DFT-LDA predicts that ordered Cd$_{0.2}$Zn$_{0.8}$S (100) [I$\bar{4}$m2, #119] (3.9 Å thick film) has an EA of 3.56 eV.
DFT (PBE) predicts that the (010) facet of titanium vanadium oxide (TiVO$_4$) [Cmmm, #65] (9.9 Å thick film) has an average nearest-neighbor distance of 1.891 Å, an extent of the slab's atomic coordinates along the surface normal of 8.945 Å and a minimum atomic pair distance r$_{min}$ of 1.794 Å.
RPBE gives the (10-10) surface of MoNbAs2 [P-3m1] (14.4 Å film) a workfunction of 4.50 eV.
rSCAN predicts that a neutral Ga vacancy (site 3 of 3) in Ga5BAs6 [Pmm2] (24-atom cell, from the pure elements) (remark: doubtful: it includes the strain energy of another functional's geometry) has an E$_f$ of 3.42 eV.
PW91 gives $\mathrm{Cd_{Al}}$ in ordered Sc$_{0.25}$Ga$_{0.5}$Al$_{0.25}$N [P$\bar{4}$2m, #111] (1 out of 4) (remark: doubtful: it includes the strain energy of another functional's geometry) a ΔE$_{sub}$ of 5.30 eV.
DFT (PBEsol) gives Y2LaScSi4O14 [C2] (remark: doubtful: it includes the strain energy of another functional's geometry) a ΔH$_f$ of -3.26 eV per atom.
r2SCAN meta-GGA gives $\mathrm{V_{Ca}}^{×}$ in Ca$_2$NI [R$\bar{3}$m, #166] (28 atoms per supercell) a M$_{tot}$ per cell of 2 Bohr magnetons and a largest on-site spin moment of 0.416 Bohr magnetons.
vdW-DF-cx predicts that $\mathrm{Ti_{Nb}}$ in 1:2 ordered perovskite Nb$_2$MgBa$_3$O$_9$ (dopant: Ti, 25%) (remark: doubtful: the cells may be in different spin or electronic states, so their differences needn't come from the stated change) has a M$_{tot}$ per cell of 0.496 Bohr magnetons and a largest on-site spin moment of 0.087 Bohr magnetons.
DFT (PBE) gives intermetallic NbMo$_2$ (0001) [P$\bar{3}$m1, #164] (14.0 Å thick film) an average DOS within approximately ±0.2 eV of the Fermi level of 0.820 states/eV per atom.
DFT (PBEsol) predicts that L12 AlCo$_3$ (111) (4.1 Å thick film) has an average nearest-neighbor distance of 2.394 Å, an extent of the slab's atomic coordinates along the surface normal of 2.456 Å and a minimum atomic pair distance r$_{min}$ of 2.355 Å.
DFT (PBEsol) gives NiTiGeSi [Pmn2$_1$, #31] an average DOS within approximately ±0.2 eV of the Fermi level of 0.335 states/eV per atom.
optB88-vdW gives a 2D sheet of 1T-PtSe$_2$ (2L) an EA of 4.78 eV.
DFT-LDA predicts that a (110)-cut slab of lanthanum selenide (LaSe) (thickness ≈ 8 Å, Pb substituted for the outermost La) has a workfunction of 3.92 eV.
revPBE gives intermetallic MgCu$_3$ (11$\bar{2}$0) [R$\bar{3}$m, #166] (6.8 Å thick film) a workfunction of 3.38 eV.
DFT (PBEsol) gives $\mathrm{O_{i}}^{×}$ in NiAs-type CuSn [P6$_3$/mmc, #194] (32 atoms per supercell) an average DOS within approximately ±0.4 eV of the Fermi level of 0.323 states/eV per atom.
rev-vdW-DF2 gives a 2D sheet of lead bromide (PbBr$_2$) [R$\bar{3}$m, #166] (2L) an EA of 4.47 eV.
DFT (PBEsol) gives a neutral Sb vacancy in zinc-blende GaSb [F-43m] (32-atom cell, Sb-rich) an E$_f$ of 3.00 eV.
PET-OMat-S (machine-learned potential) gives Ga substituting for Si in α-cristobalite SiO2 [P41212] (1 in 8) a ΔE$_{sub}$ of 5.66 eV.
rVV10 gives $\mathrm{V_{Ta}}^{×}$ (site 1 of 2) in 6R-TaS$_2$ [R3m, #160] (24 atoms per supercell) an average DOS within approximately ±0.4 eV of the Fermi level of 0.560 states/eV per atom.
PBEsol+D3 predicts that AlGa$_2$P$_2$As (11$\bar{2}$0) [P3m1, #156] (7.9 Å thick film) has an ionisation energy of 5.29 eV.
DFT (PBEsol) gives the (110) surface of AuInSn2 [P4/mmm] (9.7 Å film) a workfunction of 4.23 eV.
DFT (PBE) predicts that $\mathrm{V_{Si}}^{×}$ in strontium silicide (SrSi$_2$) [R$\bar{3}$m, #166] (36-atom host supercell, Si-rich regime) (remark: doubtful: it includes the strain energy of another functional's geometry) has an E$_f$ of 2.44 eV.
PBE+rVV10L gives a sheet of WReSe4 [Cm] (2 layers) a workfunction of 4.15 eV.
r2SCAN meta-GGA predicts that intermetallic CoIr [P4/mmm, #123] (remark: doubtful) has a mean atomic volume of 13.0 Å3/atom.
DFT (PBE) gives Hf$_2$S$_3$O (001) [P2$_1$, #4] (19.7 Å thick film) an EA of 3.72 eV.
DFT (PBE) predicts that $\mathrm{V_{Ga}}^{×}$ (site 3 of 4) in indium gallium aluminum phosphide (InGa$_4$AlP$_6$) [P1, #1] (24-atom supercell, referenced to the pure elements) (remark: doubtful: it includes the strain energy of another functional's geometry) has an E$_f$ of 4.00 eV.
DFT (PBEsol) predicts that the (11-20) surface of MgGeN2 [P3m1] (6.4 Å film) has a surface energy σ of 1.21 J/m².
Tersoff (force field) predicts that hexagonal diamond Si [P63/mmc] has a mean atomic volume of 20.0 Å3/atom. In experiments on Si (Fd-3m), the volume is 20.02 Å³/atom (298 K, diffraction).
DFT (PBEsol) predicts that WVCN (11$\bar{2}$0) [R3m, #160] (6.0 Å thick film) has an average nearest-neighbor distance of 1.941 Å, an extent of the slab's atomic coordinates along the surface normal of 4.625 Å and a minimum atomic pair distance r$_{min}$ of 1.889 Å.
DFT (PBE) predicts that In$_2$NAs [P3m1, #156] has a mean atomic volume of 22.3 Å3/atom.
PET-OMat-S (machine-learned potential) predicts that pyrite-type SiP$_2$ (001) (5.7 Å thick film) has a surface energy σ of 0.42 J/m².
DFT-LDA predicts that the (110) facet of cesium sodium scandium fluoride (Cs$_2$NaScF$_6$) [Fm$\bar{3}$m, #225] (9.1 Å thick film) has an ionisation energy of 8.06 eV.